optB86b-vdW predicts that Ni$_2$MnPt$_6$Fe$_3$ (#12) (remark: not the ground state) has a DOS near E$_F$ (about ±0.4 eV) of 1.012 states/eV per atom, a spin polarization ratio near the Fermi energy of -26.76 % and a largest atomic spin magnetic moment of 3.397 μB.

SevenNet-0+D3(BJ) (machine-learned potential) predicts that Ti$_3$ZrMg$_2$O$_{10}$ (#8) has a ΔE$_f$ of -3.1 eV/atom.

Experiment gives unstrained TiO2 (rutile, P42/mnm) a highest zone-centre phonon of 826 cm⁻¹ (single crystal, B2g mode). rigid-ion Morse (force field) gives TiO$_2$ (#33) (constrained to the GeO$_2$ lattice) (remark: without LO-TO splitting) a maximum zone-center phonon frequency (no LO-TO splitting) of 1002 cm^-1.

PBEsol+SOC gives Co$_4$MoTa (#216) (constrained to the HfMoCo$_4$ lattice) a net magnetization of 0.2 μB per atom.

hybrid DFT (HSE06) gives LuNa$_3$BrCl$_5$ (#1) a calculated band gap of 6.2 eV.

DFT (PBEsol) gives Al$_8$Zr$_3$Y (#160) a DOS near E$_F$ (about ±0.4 eV) of 0.408 states/eV per atom, an isotropic shear modulus μ (Hill approximation) of 89.02 GPa, a VRH Young's modulus of 210.2 GPa, a C11 of 227.6 GPa, a C12 of 50.21 GPa and a C13 of 53.64 GPa.

SevenNet-l3i5 (machine-learned potential) gives AlMn$_2$Ge (#107) (+1% strain applied along the [110] axis) a frequency of the lowest Γ-point optical mode (negative values denote imaginary frequencies) of 75.10 cm^-1.

DFT (r2SCAN) gives AlCo$_7$ (#225) (-1.5% strain applied along the [001] axis) a frequency of the lowest Γ-point optical mode (negative values denote imaginary frequencies) of 129.8 cm^-1.

DFT (PBEsol) predicts that GeC (#186) (constrained to the SiC lattice) has a calculated min. direct gap of 3.812 eV.

Experimentally, MgS (Fm-3m) has a volume of 17.61 Å³/atom (diffraction). PET-OMat-S+D3(BJ) (machine-learned potential) gives MgS (#186) a V/N of 22 Å³/atom.

hybrid DFT (HSE06) predicts that GaPS2Se2 (P1) (on the lattice of AlPS2Se2) has a calculated min. direct gap of 3.365 eV.

DFT (r2SCAN) gives LiBrF$_2$ (#166) an effective mass of electrons of 0.85 mₑ.

DFT (r2SCAN) predicts that GaCrCu$_2$O$_4$ (#12) has a bulk elastic modulus of 175 GPa.

DFT (PBEsol) gives Au$_5$Ti (#65) (at 15 GPa) a DOS near E$_F$ (about ±0.2 eV) of 0.718 states/eV per atom, a spin polarization ratio near the Fermi energy of 24.08 % and a largest atomic spin magnetic moment of 0.411 μB.

Experiment gives unstrained ZnTe (zinc blende, F-43m) a highest zone-centre phonon of 177 cm⁻¹ (single crystal, 300 K, off-resonance Raman). DFT (PBEsol) gives ZnTe (#216) (strained +2.25% in shear between [110] and [001]) (remark: without LO-TO splitting) a maximum zone-center phonon frequency (no LO-TO splitting) of 184 cm^-1.

evGW0@PBEsol gives Ba2TaNO3 (Cmcm) a calculated min. direct gap of 2.068 eV.

r²SCAN+D3(BJ) predicts that SrSiAs2 (I-42d) has a hole eff. mass (directional harmonic avg.) of 0.300 mₑ.

When CuBiW2O8 (P1) is measured, the band gap is 1.8 eV (powder, UV-visible absorption). OFR2 predicts that CuBiW2O8 (P1) has a calculated band gap of 1.2 eV.

MACE-MPA-0 (machine-learned potential) predicts that NiMgO$_2$ (#141) (ε$_{biax}$ = +2% in the (001) plane, all other strains zero) (remark: not the ground state) has a frequency of the lowest Γ-point optical mode (negative values denote imaginary frequencies) of 169.8 cm^-1.

DFT (PBEsol) gives orthorhombic SrRuFeGe2 (F222, orthorhombic) a DOS near E$_F$ (about ±0.4 eV) of 0.750 states/eV per atom, a spin polarization ratio near the Fermi energy of -45.40 % and a largest atomic spin magnetic moment of 1.684 μB.

DFT (PBEsol) predicts that In$_2$Rh$_4$NbTa$_3$ (#38) has a V/N of 17 Å³/atom.

MS-B86bl gives AlZnSiN$_3$ (#4) a ΔE$_f$ of -0.9 eV/atom.

PET-OMAD-S (machine-learned potential) gives Al$_4$Pt$_2$MoTi (#47) a frequency of the lowest Γ-point optical mode (negative values denote imaginary frequencies) of 87.43 cm^-1.

DFT (r2SCAN) predicts that GaAl2As3 (I-4m2) has a frequency of the lowest Γ-point optical mode (negative values denote imaginary frequencies) of 90.70 cm^-1, an average lattice thermal conductivity at 300 K of 44.34 W/m·K, a lattice thermal conductivity κ$_⊥$ (normal to c) at 300 K of 48.52 W/m·K and an orientation-averaged phonon thermal conductivity at 300 K for isotopically pure material of 44.97 W/m·K.